compound; symmetry; system; measured; theory; remark; result
beta-TaNO; P21/c, #14; -; volume 10.66 Å³/atom (diffraction); DFT-PBEsol; -; volume 10.6 Å^3/atom
TiSe2Br2; C2/m; -; -; r2SCAN+D3(BJ); -; E_form -1.14 eV/atom
GaIn2YN4; Pmm2, #25; -; -; PET-OMAD-S (machine-learned potential); -; compression modulus 132 GPa
NiCuCoAl; Pmmm, #47; -; -; DFT-r2SCAN; -; minimum optical phonon frequency ω_min at the Γ point (imaginary modes negative) 148.0 cm⁻¹
AuPt3; Pmmm; -; -; DFT-PBEsol; -; volume 15.5 Å^3/atom
strontium titanate; P21/m, #11; -; SrTiO3 (Pm-3m): formation enthalpy -1680.7 kJ/mol (298 K); r2SCAN+rVV10; doubtful: it includes the strain energy of another functional's geometry; E_form -3.41 eV/atom
GaAlIn2P3As; Cm, #8; -; -; DFT-PBEsol; -; volume 23.3 Å^3/atom
NiPtSi4; R-3m, #166; -; -; DFT-HSE06; -; average DOS within approximately ±0.2 eV of the Fermi level 0.259 states/eV per atom
BeZnTe2; Pmc21; -; -; DFT-r2SCAN; -; "calculated density 5.363 g/cm^3; avg. NN distance rNN 2.502 angstrom; a 4.139 angstrom; cell length b 7.201 angstrom; c 6.847 angstrom; shortest interatomic distance involving Zn 2.627 angstrom"
Zn6ZrLu; P-6m2, #187; -; -; MACE-MPA-0 (machine-learned potential); without LO-TO splitting; highest optical phonon frequency at Γ 182 cm⁻¹
potassium hexafluorotantalate; P42/mcm, #132; -; -; DFT-r2SCAN; -; "calculated density 4.138 g/cm^3; avg. NN distance rNN 1.994 angstrom; a 5.264 angstrom; c 9.674 angstrom; mean K-site bond distance (CN = 4) 2.602 angstrom"
InBa5; P4/mmm, #123; -; -; DFT-r2SCAN; without LO-TO splitting; highest optical phonon frequency at Γ 84 cm⁻¹
Mg2SiS4; Fd-3m, #227; -; -; OFR2; -; calculated band gap 1.40 eV
Pt2MgCaO6; R3, #146; -; -; MACE-MPA-0+D3(BJ) (machine-learned potential); -; "elastic modulus C44 74.26 GPa; isotropic Poisson ratio (VRH) 0.349; aggregate compressional wave velocity VP 5.588 km/s; isotropic aggregate VS 2.693 km/s; elastic Debye temperature θD 399.8 K"
Ba2GeSiN4; I-4, #82; -; -; DFT-r2SCAN; -; hole effective mass mh* harmonically averaged over directions 1.031 m₀
iron chromium sulfide; C2/m, #12; (001) in-plane biaxial strain of -2.4%, no out-of-plane cell relaxation; -; DFT-PBEsol; -; minimum optical phonon frequency ω_min at the Γ point (imaginary modes negative) 178.2 cm⁻¹
HfNiAg; I4mm; -; -; DFT-PBEsol; -; "average DOS within approximately ±0.2 eV of the Fermi level 0.373 states/eV per atom; average band velocity magnitude at EF 5.014 10⁵ m/s; G_VRH 58.36 GPa; Young's modulus (Voigt–Reuss–Hill average) 155.2 GPa; elastic modulus C11 199.9 GPa; elastic modulus C12 145.7 GPa"
Ni3Ge; P63/mmc; +2.4% uniaxial strain along [1-100], other dimensions held; -; PET-OMat-S (machine-learned potential); -; minimum optical phonon frequency ω_min at the Γ point (imaginary modes negative) 14.78 cm⁻¹
Bi2GeO5; Cmc21, #36; -; a = 15.667, b = 5.493, c = 5.376 Å (diffraction, on the paper's own axes); DFT-r2SCAN; -; "a 15.72 angstrom; cell length b 5.519 angstrom; c 5.401 angstrom; calculated density 8.088 g/cm^3; avg. NN distance rNN 1.956 angstrom; minimum distance from Ge to its nearest neighbors 1.730 angstrom"
Zr2CuPdAl2; C2/m; -; -; PBEsol+SOC; doubtful: a missing or small moment may come from starting with too little spin, or none; magnetic moment per atom 0.00 μB per atom
SrGeAs2O8; C2/m; -; -; CHGNet 0.3.0 (machine-learned potential); -; "G_VRH 30.94 GPa; Young's modulus (Voigt–Reuss–Hill average) 78.43 GPa; isotropic Poisson ratio (VRH) 0.267; aggregate compressional wave velocity VP 4.718 km/s; isotropic aggregate VS 2.659 km/s; elastic Debye temperature θD 366.7 K"
Mg2SrBaSiGe; Imm2, #44; -; -; DFT-r2SCAN; -; volume 27.4 Å^3/atom
IrRuTiMg; F-43m, #216; biaxial ε∥ = +2%, (111) plane; -; r2SCAN+rVV10; -; volume 14.8 Å^3/atom
HgCd2SeTe2; C2, #5; -; -; DFT-HSE06; -; calculated minimum direct band gap 1.224 eV
KGeSb; P3m1, #156; -; -; DFT-HSE06; -; volume 32.1 Å^3/atom
Zn3CdTe4; P3m1, #156; -; -; DFT-r2SCAN; -; "calculated density 5.634 g/cm^3; avg. NN distance rNN 2.670 angstrom; a 4.386 angstrom; c 14.49 angstrom; mean Te-site bond distance (CN = 4) 2.698 angstrom"
Al3CoTi2; R-3m, #166; -; -; DFT-PBEsol; -; volume 14.4 Å^3/atom
In2C3; C2/m; -; -; DFT-HSE06; -; volume 16.0 Å^3/atom
MgScTiCSn; Pmmm, #47; -; -; HSE03; -; calculated band gap 0.00 eV
LaK2RbCl6; R3, #146; -; -; DFT-r2SCAN; without LO-TO splitting; highest optical phonon frequency at Γ 243 cm⁻¹
SnSi3; P-4m2, #115; P = 2 GPa; -; DFT-r2SCAN; -; "a 4.000 angstrom; c 5.706 angstrom; calculated density 3.691 g/cm^3; avg. NN distance rNN 2.418 angstrom; minimum distance from Sn to its nearest neighbors 2.542 angstrom; largest Sn–ligand distance in the first coordination shell 2.542 angstrom"
fcc gold; -; biaxial ε∥ = -1.5%, (111) plane; -; DFT-r2SCAN; -; "in-plane ρ0 × λ (⊥ c) 8.391 10⁻¹⁶ Ω m²; out-of-plane (c-axis) ρλ product 8.636 10⁻¹⁶ Ω m²"